We ran r²SCAN on NpMgLi2Se4 (space group P2/m) and found that its energy above the hull (EAH) is 5 meV/atom, its cohesive energy of the solid is 3.95 eV/atom, its mass density is 5.53 g cm⁻³ and its DFT+SOC formation energy is -1.529 eV/atom.
When Mn3S4 (space group P-1) is calculated with HSE, the theoretical energy band gap is 0.8 eV.
When Ni7Si2Sb (space group I4/mmm) is calculated with r²SCAN, the d_NN(Ni–Si) is 2.26 Å, the smallest nickel–nickel separation d_min is 2.61 Å and the d_NN(Ni–Sb) is 2.61 Å.
We ran r2SCAN+rVV10 on AgLuCsSe3 (space group Cmcm) and found that its d_NN(Ag–Se) is 2.57 Å, its d_NN(Lu–Se) is 2.81 Å and its d_NN(Cs–Se) is 3.60 Å.
When K2VF5·H2O (space group C2/c) is calculated with HSE, the largest unsigned sphere-projected magnetic moment among vanadium sites is 1.52 Bohr magnetons.
When IrCrSrP2 (space group I-4m2) is calculated with r²SCAN, the Cr 3d electron count per atom (filled states) is 5.2, the occupied Cr 3d band center relative to the Fermi level is -2.48 eV, the Ir 5d electron count per atom (filled states) is 8.1, the occupied Ir 5d band center relative to the Fermi level is -3.84 eV, the P 3p electron count per atom (filled states) is 3.9 and the occupied P 3p band center relative to the Fermi level is -4.43 eV.
We ran r2SCAN+U on MgMn2(PO4)2 (space group P-1) and found that its V_zz(Mg) is -2.67 ×10²¹ V/m², its EFG asymmetry (Mg) is 0.94, its absolute value of eQV_zz/h at the magnesium nucleus is 12.8 MHz, its highest NQR transition frequency for Mg is 3.43 MHz, its V_zz(Mn) is 5.88 ×10²¹ V/m² and its EFG asymmetry (Mn) is 0.38.
We ran r²SCAN on SrSc4Pd5 (space group P4/mmm) and found that its E_f is -0.8 eV/atom.
We ran r²SCAN on Ir5Sc2B4 (space group Fmmm) and found that its d_NN(Ir–B) is 2.09 Å and its d_NN(Sc–B) is 2.95 Å.
When Ru3V2Sc (space group P4/mmm) is calculated with r²SCAN, the imaginary part of the interband dielectric function at 3 eV is 28 and the imaginary part of the interband dielectric function at 5 eV is 13.
We ran HSE on orthorhombic CoYbO3 and found that its theoretical energy band gap is 3.1 eV.
When C14H11Cl2N (space group P21) is calculated with r2SCAN+SOC, the hole-band spin splitting is 0.00 meV and the spin splitting of the conduction band is 0.00 meV.
When PdAgSe2 (space group R3m) is calculated with r²SCAN, the d_NN(Ag–Se) is 2.52 Å and the d_NN(Pd–Se) is 2.54 Å.
When GaCa2GeP (space group P21/m) is calculated with r2SCAN+rVV10, the incompressibility is 44 GPa.
When SrRbAs (space group P4/nmm) is calculated with r2SCAN+rVV10, the mean atoms-in-molecules (AIM) basin volume for Rb is 35.0 Å^3, the mean atoms-in-molecules (AIM) basin volume for Sr is 22.4 Å^3 and the mean atoms-in-molecules (AIM) basin volume for As is 58.6 Å^3.
When MnMgBaF7 (space group P21/c) is calculated with r2SCAN+U, the energy above the hull (EAH) is 15 meV/atom and the mass density is 4.45 g cm⁻³.
When ordered Mg0.5Zn0.5Pt (space group P4/mmm) is calculated with r²SCAN, the free-carrier plasma energy without interband screening is 7.16 eV, the lowest principal unscreened plasma frequency is 6.77 eV, the lowest plasmon energy is 15.39 eV, the plasmonic quality factor −ε_1/ε_2 at 633 nm is 0.43, the fraction of incident sunlight absorbed by an opaque specimen is 34 % and the visible transmittance T_vis at a film thickness of 10 nm is 29 %.
We ran r²SCAN on BiSnIn2Au4 (space group Fmmm) and found that its plasma frequency is 8.06 eV, its root-mean-square Fermi velocity is 12.5 ×10⁵ m/s, its product of resistivity and mean free path is 10.0 ×10⁻¹⁶ Ω m², its min. plasma freq. is 7.90 eV, its maximum plasma frequency is 8.25 eV and its best-axis ρλ is 9.35 ×10⁻¹⁶ Ω m².
When RhLiNaF5 (space group C2/c) is calculated with HSE, the theoretical energy band gap is 3.7 eV.
We ran r²SCAN on Sn4Mn6ScGe2 (space group P6/mmm) and found that its average net Bader charge per Sc atom is 1.53 e, its average net Bader charge per Mn atom is 0.28 e, its average net Bader charge per Sn atom is -0.33 e and its average net Bader charge per Ge atom is -0.94 e.
We ran r²SCAN on ZnAu6Zr2 (space group C2/m) and found that its incompressibility is 147 GPa.
We ran r²SCAN on La3AmO7 (space group Cmcm) and found that its theoretical minimum direct band gap is 0.90 eV and its theoretical band gap in the presence of spin-orbit coupling is 0.73 eV.
Experiment gives SnS (Pnma) a volume of 24.31 Å³/atom (diffraction). We ran r2SCAN+rVV10 on tin monosulfide (SnS) (space group P3m1) and found that its cell volume per atom is 28 Å3/atom.
We ran r²SCAN on Zn3Cu2Hf (space group P6/mmm) and found that its absolute value of eQV_zz/h at the copper nucleus is 15.4 MHz, its highest NQR transition frequency for Cu is 7.69 MHz, its V_zz(Zn) is 2.68 ×10²¹ V/m², its EFG asymmetry (Zn) is 0.85, its absolute value of eQV_zz/h at the zinc nucleus is 7.89 MHz and its highest NQR transition frequency for Zn is 2.14 MHz.